Task: estimate the MACE-MPA-0 (machine-learned potential) result for Zn₅S₃Se₂ [Cm, No. 8].
Answer: volume 22 Å³/atom

Q: What does PBEsol+SOC give for CeAg₂In [Fm3̄m, No. 225]?
A: The density of states within about 0.2 eV of the Fermi level is 1.992 states/eV per atom, the largest spin moment on one atom is 0.566 μB and the largest orbital moment on one atom, in size is 0.573 μB.
Experiment gives it an ordered moment of 0.95 μB (L21 Heusler, for Ce, 2 K, neutron diffraction).

Q: What does HSE06 give for CdSnSiO₅ [C2/c, No. 15] (P = 16 GPa)?
A: The longest distance from Si to its first shell of neighbours is 1.619 Å and the change in volume is -11.05 %.

Task: estimate the PET-OMAD-S (machine-learned potential) result for Pb₃SnSe₄ [R3̄m, No. 166].
Answer: volume 28 Å³/atom

Q: What does PET-OMAD-S+D3(BJ) (machine-learned potential) give for Be₂SSe [I4̄2d, No. 122]?
A: The elastic constant C44 is 75.53 GPa, the Poisson's ratio (Hill average) is 0.228, the longitudinal speed of sound in a polycrystal is 6.843 km/s, the transverse speed of sound in a polycrystal is 4.064 km/s and the elastic Debye temperature is 543.2 K.

Task: estimate the PBEsol result for Ca₂PBr [R3̄m, No. 166].
Answer: volume 26 Å³/atom

Q: What does SCAN+rVV10 give for CaGe₄O₉ [C2, No. 5] (remark: doubtful: it includes the strain energy of another functional's geometry)?
A: The formation energy is -2.1 eV/atom.

Task: estimate the r²SCAN result for Ga₃B₄As₇ [R3m, No. 160].
Answer: formation energy 0.0 eV/atom

Task: estimate the PBEsol result for Hg2Zn3S2Te3 [R3m].
Answer: volume 27 Å³/atom

Q: What does LDA give for NbCdI₄ [C2/m, No. 12]?
A: The density of states within about 0.2 eV of the Fermi level is 0.748 states/eV per atom.

Task: estimate the r²SCAN result for β′-MoO₃ (shear strain of +2.25% between the [010] and [001] directions).
Answer: shortest distance from Mo to its first shell of neighbours 1.720 Å and longest distance from Mo to its first shell of neighbours 2.286 Å

Task: estimate the HSE06 result for BaSbAsO₆ [P312, No. 149] (P = 8 GPa).
Answer: lattice constant a 5.040 Å, lattice constant c 5.582 Å, density 5.815 g/cm³, mean distance to the nearest neighbour 1.926 Å, shortest distance from O to its first shell of neighbours 1.824 Å and longest distance from O to its first shell of neighbours 1.962 Å

Task: estimate the SG4 result for CuTi₂P₃ [P4̄m2, No. 115].
Answer: volume 14 Å³/atom

Q: What does r2SCAN-L give for CrSe₂ [Cmcm, No. 63]?
A: The largest spin moment on one atom is 1.917 μB.

Task: estimate the revTPSS result for ScInBiO₂ [I4mm, No. 107] (biaxially strained by +2.4% in the (001) plane, cell otherwise fixed).
Answer: density of states within about 0.2 eV of the Fermi level 0.224 states/eV per atom

Q: What does r²SCAN give for cubic double perovskite Sr₂AlNbO₆ (biaxially strained by +1% in the (110) plane, cell otherwise fixed)?
A: The theoretical smallest direct gap is 3.419 eV.

Task: estimate the r²SCAN result for Mn2FeSi3 [Cmmm].
Answer: density of states within about 0.4 eV of the Fermi level 0.345 states/eV per atom, spin polarisation near the Fermi level -32.62 %, highest zone-centre vibration of the computed cell 451.3 cm⁻¹ and largest spin moment on one atom 2.149 μB

Task: estimate the rVV10 result for As₄S₃ [R3̄m, No. 166] (P = 1.5 GPa) (remark: without LO-TO splitting).
Answer: highest zone-center phonon 309 cm-1
In the lab, As4S3 (Pnma) at ambient pressure shows a highest zone-centre phonon of 368 cm⁻¹ (Raman).

Task: estimate the r²SCAN result for Ga3AlAs2Sb2 [Pmm2] (+0.8% biaxial strain in the (100) plane).
Answer: lowest optical phonon at the zone centre (negative if imaginary) 54.93 cm⁻¹

Q: What does PBEsol give for Mg₂B [P3̄m1, No. 164]?
A: The lowest optical phonon at the zone centre (negative if imaginary) is 76.23 cm⁻¹, the resistivity from phonons at 300 K (in the basal plane) is 5.226 μΩ cm, the resistivity from phonons at 300 K (along c) is 9.229 μΩ cm, the electron-phonon coupling constant λ is 0.259 and the electrons' mean free path at 300 K is 20.94 nm.

Q: What does PBEsol give for NbTa₇ [P4/mmm, No. 123]?
A: The lowest optical phonon at the zone centre (negative if imaginary) is 94.75 cm⁻¹.

Task: estimate the r2SCAN-L result for TaPt₆Al [P4/mmm, No. 123].
Answer: theoretical band gap 0.0 eV

Q: What does PET-OMAD-S (machine-learned potential) give for Ba₂AgAuO₄ [C2/m, No. 12] (shear strain of +1.12% between the [100] and [001] directions)?
A: The lowest optical phonon at the zone centre (negative if imaginary) is 31.06 cm⁻¹.

Q: What does r²SCAN give for HfSeH₂ [Pmn2₁, No. 31] (uniaxial strain ∥ [100]: +2%, transverse dimensions constant) (remark: without LO-TO splitting)?
A: The highest zone-center phonon is 1367 cm-1.

Task: estimate the r²SCAN result for VZrTaO₆ [P4₂nm, No. 102] (in the unit cell of VRuTaO₆) (remark: doubtful).
Answer: largest spin moment on one atom 1.532 μB

Q: What does PET-OMat-S (machine-learned potential) give for Cu3Au-type Mn₃Ge (biaxially strained by +2% in the (001) plane, cell otherwise fixed)?
A: The lowest optical phonon at the zone centre (negative if imaginary) is 177.1 cm⁻¹.

Q: What does r²SCAN give for CuAlTe2 [R3m] (+4.5% uniaxial strain along [1-100])?
A: The lattice constant a is 4.410 Å, the lattice constant c is 20.65 Å, the density is 5.119 g/cm³, the mean distance to the nearest neighbour is 2.581 Å, the shortest distance from Cu to its first shell of neighbours is 2.563 Å and the longest distance from Cu to its first shell of neighbours is 2.683 Å.
In the lab, unstrained CuAlTe2 (chalcopyrite, I-42d) shows a density of 5.5 g/cm³.

Task: estimate the HSE06 result for ZrMo₃C₂N₂ [Pmmm, No. 47] (remark: doubtful: it includes the strain energy of another functional's geometry).
Answer: formation energy -0.3 eV/atom

Q: What does r2SCAN+D3(BJ) give for ferroelectric LiTaO3 [R3c] (-1.6% biaxial strain in the (10-10) plane)?
A: The mean electronic relative permittivity is 4.659 and the long-wavelength refractive index (mean over directions) is 2.158.
Measurements on unstrained LiTaO3 (R3c) find an electronic permittivity of 4.497 (single crystal, in the basal plane, 300 K, polarized infrared reflectivity). Measurements on unstrained LiTaO3 (trigonal, R3c) find a refractive index of 2.176 (at 633 nm).

Q: What does PET-MAD-S 1.6 (machine-learned potential) give for Pd₉CdIn₂ [P3̄m1, No. 164]?
A: The shear modulus (Hill average) is 41.35 GPa, the Young's modulus (Hill average) is 112.8 GPa, the highest zone-centre vibration of the computed cell is 196.4 cm⁻¹, the energy of mixing from Pd3In and Pd3Cd in the Pm-3m structure is -1.743 meV/atom, the Poisson's ratio (Hill average) is 0.364 and the longitudinal speed of sound in a polycrystal is 4.142 km/s.

Q: What does PET-MAD-S 1.6 (machine-learned potential) give for Ag4Zn2InGa [Cmmm] (+1.5% uniaxial strain along [001])?
A: The volume is 17 Å³/atom.

Q: What does r²SCAN give for chalcopyrite CuInTe₂ ((110) in-plane biaxial strain of -1.5%)?
A: The volume is 30 Å³/atom.
Experimentally, unstrained CuInTe2 (I-42d) has a volume of 29.33 Å³/atom (diffraction).